With MACE-MPA-0 (machine-learned potential), we obtain for Hf3Si3N8 (space group Pm) a formation energy of -1.23 eV/atom. Calculations on Ga5P2As3 (space group Imm2) (uniaxially strained by -1% along [010]) with HSE06@PBE yield a theoretical smallest direct gap of 1.815 eV. Measurements on unstrained GaAs0.6P0.4 (alloy, F-43m) find a band gap of 1.91 eV (300 K). With TASK, we obtain for YSi2NbO8 (space group I-4m2) a hole mass (harmonic mean over directions) of 1.987 m_e. With r2SCAN meta-GGA, we obtain for AlInGaN3 (space group P3m1) a volume of 10.1 Å³/atom. Calculations on Al2YLaO6 (space group I-42m) (uniaxially strained by -0.8% along [100]) with HSE06 hybrid DFT yield a theoretical smallest direct gap of 5.149 eV. With non-SCC DFTB (tight binding), we obtain for SiO2 (space group I-4) (+1.5% biaxial strain parallel to (110)) a volume of 15.3 Å³/atom. When unstrained SiO2 (P3121) is measured, the volume is 12.58 Å³/atom (diffraction). Calculations on CdMgSe2 (space group R3m) (+0.5% biaxial strain parallel to (10-10)) with RPBE yield a theoretical smallest direct gap of 1.285 eV. With rev-vdW-DF2, we obtain for Pt3SSe5 (space group P3m1) (keeping the Sn3SSe5 lattice) an electron effective mass of 0.27 m_e. With GFN1-xTB (tight binding), we obtain for rock-salt PbSe (space group Fm-3m) a volume of 26.0 Å³/atom. In the lab, it shows a volume of 28.45 Å³/atom (120 K, diffraction). Calculations on Bi3In5 (space group I4/mcm) (uniaxially strained by +0.75% along [110]) with SevenNet-0 (machine-learned potential) yield a volume of 29.9 Å³/atom. With r2SCAN meta-GGA, we obtain for HfSiO4 (space group R-3m) a formation energy of -2.70 eV/atom. Experiment gives HfSiO4 (I41/amd) a formation enthalpy of -2050 kJ/mol (powder, 298 K, drop solution calorimetry). With vdW-DF-cx, we obtain for hexagonal GeSb4Te7 (space group P-3m1) (remark: doubtful: it includes the strain energy of another functional's geometry) a formation energy of -0.14 eV/atom. Experimentally, it has a formation enthalpy of -135.32 kJ/mol (layered tetradymite-like, 298 K, silver-saturated, extrapolated from 455-505 K, EMF of galvanic cells). Calculations on Si3Ge5 (space group P-43m) with PET-OMat-S (machine-learned potential) yield a formation energy of 0.02 eV/atom. With DFT-LDA, we obtain for 4H-ZnS (+1.5% biaxial strain parallel to (0001)) a volume of 19.1 Å³/atom. In the lab, unstrained ZnS (4-layer polytype, P63mc) shows a volume of 19.81 Å³/atom (diffraction). Calculations on Ti2ScKO6 (space group Amm2) (keeping the KScZr2O6 lattice) with r2SCAN meta-GGA yield a mean distance to the nearest neighbour of 1.965 Å and a mean distance from the Ti site to its 6 nearest neighbours of 2.110 Å. With MACE-MPA-0 (machine-learned potential), we obtain for NbP (space group P63/mmc) (remark: without LO-TO splitting) a highest zone-center phonon of 357 cm-1. When NbP (non-centrosymmetric body-centred tetragonal (NbAs type), I41md) is measured, the highest zone-centre phonon is 389.2 cm⁻¹ (single crystal, 300 K, polarized micro-Raman).